AlCuPt (No. 46), (010)-oriented surface, 6.5 Å thick / RPBE / calculated band gap E_g 0.0 eV
H4SnN2F2 (No. 12) / HSE06@PBE / calculated band gap E_g 4.6 eV
Zn2PI (No. 156) / HSE06@PBE / calculated band gap E_g 1.8 eV
antimony(III) phosphate, ultrathin sheet / HSE06@PBE / calculated band gap E_g 5.9 eV
HfCaO2F2 (No. 160), (11-20)-oriented surface, 3.7 Å thick / HSE06@PBE / calculated band gap E_g 5.8 eV
germanium monoselenide (No. 160) / rVV10 / calculated band gap E_g 0.5 eV [experimental value: GeSe (orthorhombic, Pnma): band gap = 1.16 eV]
Al2GaSrAs (No. 156), (11-20)-oriented surface, 6.4 Å thick / DFT-PBEsol / calculated band gap E_g 0.0 eV
A-type europia, (0001)-oriented surface, 11.9 Å thick / DFT-PBE / calculated band gap E_g 0.0 eV [experimental value: bulk Eu2O3 (Ia-3): band gap = 4.5 eV]
ordered Sc0.5In0.5N (No. 166) / DFT (r2SCAN) / calculated band gap E_g 2.3 eV
AuLi3 (No. 225), (110)-oriented surface, 8.8 Å thick / DFT-PBEsol / calculated band gap E_g 0.0 eV
GeSi2N4 (No. 11), (010)-oriented surface, 4.4 Å thick / HSE06@PBE / calculated band gap E_g 1.9 eV
ferroelectric LiTaO3 (R3c) / DFT (LDA) / calculated band gap E_g 3.6 eV [experimental value: band gap = 4.5 eV (UV absorption edge)]
IrGe, (001) film, about 9 Å thick, with Si for the outermost Ge / DFT-PBEsol / calculated band gap E_g 0.0 eV
tungsten sulfoselenide (No. 12) / DFT (LDA) / calculated band gap E_g 0.9 eV [experimental value: WSeS (P3m1): optical gap = 1.9 eV (film, 1 layer, 0 K, photoluminescence)]
In5AlAs6 (No. 8), (010)-oriented surface, 12.8 Å thick / DFT-PBEsol / calculated band gap E_g 0.7 eV
Nb2CrCN2 (No. 44), (010)-oriented surface, 4.3 Å thick / DFT-PBEsol / calculated band gap E_g 0.0 eV
c-boron nitride, (110)-oriented surface, 5.1 Å thick / PBE0@PBE / calculated band gap E_g 4.8 eV [experimental value: bulk BN (cubic, F-43m): band gap = 6.4 eV]
In2BaSiGe (No. 107) / DFT-PBEsol / calculated band gap E_g 0.0 eV
Ni2LaAs2 (No. 139), (101)-oriented surface, 11.4 Å thick / DFT (r2SCAN) / calculated band gap E_g 0.0 eV
ordered GeS0.5Se0.5 (No. 26), ultrathin sheet, 2 ML / HSE06@PBE / calculated band gap E_g 1.7 eV [experimental value: bulk GeS0.5Se0.5 (alloy, Pnma): band gap = 1.38 eV (polarised absorption and photoreflectance)]
GeSiN2O (Cc) / PBE0@PBE / calculated band gap E_g 6.2 eV
moganite (SiO2) (C2/c) / WC / calculated band gap E_g 5.9 eV [experimental value: SiO2 (phase not stated): band gap = 9.0 eV (300 K)]
GeSSe (P3m1), sheet, 3 layers / r2SCAN+D3(BJ) (remark: doubtful: so small a gap may close between the k-points) / calculated band gap E_g 0.1 eV
rock-salt sodium bromide / GW (G0W0 from PBE) / calculated band gap E_g 6.8 eV [experimental value: band gap = 7.1 eV]